Calculated properties

formula; symmetry; system; theory; remark; result; lab value
AuSbSn; R-3m; on the lattice of CuSbSn; PBEsol; -; density of states within about 0.2 eV of the Fermi level 0.262 states/eV per atom; -
W3CrB4; Imm2, #44; -1.5% uniaxial strain along [100]; r2SCAN; -; "longest distance from W to its first shell of neighbours 2.544 Å; mean transverse strain 0.407 %"; -
KAlSe2; I-42d, #122; at 8 GPa; MN15; -; calculated band gap 5.19 eV; -
hexagonal GeSb4Te7; P-3m1; -; SCAN0; -; calculated band gap 1.08 eV; GeSb4Te7 (amorphous): optical gap 0.5 eV (film, optical transmission)
TiMoInC; P6_3mc, #186; -; PBEsol; -; "density of states within about 0.2 eV of the Fermi level 0.406 states/eV per atom; shear modulus (Hill average) 108.2 GPa; Young's modulus (Hill average) 267.0 GPa; elastic constant C11 316.4 GPa; elastic constant C12 86.20 GPa; elastic constant C13 102.9 GPa"; -
Au4Ga3Sb3; P3m1; -; PBEsol; -; energy of formation -0.12 eV/atom; -
Ti2Ni4InGa; P4/mmm, #123; -; PET-OMat-S (machine-learned potential); -; volume 13.7 Å³/atom; -
MoIrCo5Al; Amm2; -1.5% biaxial strain in the (100) plane, other dimensions held; LDA; doubtful: the average over energy may be far from the value at the Fermi level itself, and can even change the other way; density of states within about 0.2 eV of the Fermi level 1.197 states/eV per atom; -
Ga2AlAs3; I-4m2, #119; +2.4% biaxial strain in the (001) plane, other dimensions held; GW (G₀W₀@PBE); -; calculated band gap 1.23 eV; -
La2TaNbO8; P2, #3; +2.25% shear strain between [100] and [010]; MACE-MPA-0 (machine-learned potential); -; "energy relative to the unstrained cell 1.129 meV/atom; shear stress 1.141 GPa"; -
Zr2Ir; I4/mcm; -; r²SCAN+rVV10; -; calculated band gap 0.00 eV; band gap 0 eV (a metal, no gap)
La2TiZnSb2O2; P-4m2; -; SevenNet-l3i5 (machine-learned potential); -; lowest optical phonon at the zone centre (negative if imaginary) 42.46 cm⁻¹; -